Computed values

In experiments on MoSe2 (P-6m2), the optical gap is 1.56 eV (film, 1 layer, micro-photoluminescence peak). revPBE0 predicts that MoSe₂ [P6̄m2] has a calculated band gap of 2.50 eV. DFT-PBEsol gives Cs2TaNbO6 [Amm2] a ρ of 6.918 g cm⁻³, a mean nearest-neighbour (NN) spacing of 2.083 Å, a cell length a of 7.885 Å, a cell parameter along the b axis of 6.183 Å, a unit-cell parameter c of 6.258 Å and a mean bond length between the Cs site and its 12 nearest neighbours of 3.015 Å. DFT-HSE06 gives ordered PbS₀.₄Se₀.₆ [I4/mmm] a calculated band gap of 0.77 eV. SevenNet-0 (machine-learned potential) predicts that NaCuHgGeSSe₃ [P1] has a min. optical phonon freq. at Γ (imag. as negative) of 25.67 cm-1. In the lab, unstrained Si3N4 (β, P63/m) shows a = 7.608, c = 2.911 Å and a density of 3200 kg/m³, or 3.2 g/cm³. DFT-r2SCAN predicts that beta-Si₃N₄ (ε_biax = +1% in the (0001) plane) has a cell length a of 7.682 Å, a unit-cell parameter c of 2.895 Å, a ρ of 3.149 g cm⁻³, a mean nearest-neighbour (NN) spacing of 1.741 Å, a smallest first-neighbour distance of nitrogen of 1.741 Å and a distance from N to its farthest first-shell neighbor of 1.747 Å. DFT (LDA) predicts that La₂CaSnO₆ [R3̄] has a formation energy of -3.18 eV atom⁻¹. SevenNet-l3i5 (machine-learned potential) gives Y₂ZnGa [Immm] a largest normal-mode wavenumber at the simulation cell's Brillouin-zone center of 155.5 cm-1. GW (G0W0@r2SCAN) gives InGa₃NP₂As [Pmm2] a calculated Eg^dir of 0.671 eV. SevenNet-l3i5 (machine-learned potential) predicts that Ti₂CuAg₃ [P6̄m2] has a volume of 16.4 Å^3/atom. rev-vdW-DF2 predicts that Y2S2Se [Immm] has a volume of 27.1 Å^3/atom. DFT (LDA) predicts that Ag2GaSn [P4/mmm] has a C44 of -7.70 GPa. DFT-PBEsol predicts that BaMg₅P₄ [P3̄m1] (+2.25% [11̄00] uniaxial strain, lateral dimensions fixed) has a min. optical phonon freq. at Γ (imag. as negative) of 71.48 cm-1, an average electronic part of the relative permittivity of 9.195 and a mean long-wavelength refractive index of 3.032. Experimentally, SrHfO3 (Pnma) has a band gap of 6.1 eV (film, spectroscopic ellipsometry). LC-ωPBE predicts that tetragonal SrHfO₃ [I4/mcm] ((110) biaxial strain, ε∥ = +1.5%, ε⊥ = 0) has a calculated Eg^dir of 11.12 eV. DFT-PBEsol predicts that Hf₂CN₄ [P3̄m1] has an incompressibility of 177 GPa. DFT-r2SCAN gives CuInTe2 [I-42d] (-0.5% biaxial strain in the (110) plane) an E_strain of 0.434 meV/atom and an average of the two in-plane principal stresses (tension taken as positive) of -0.460 GPa. DFT-PBEsol gives ordered Hg₀.₂₅Mg₀.₇₅S₀.₅Se₀.₅ [Pmm2] a formation energy of -1.03 eV atom⁻¹.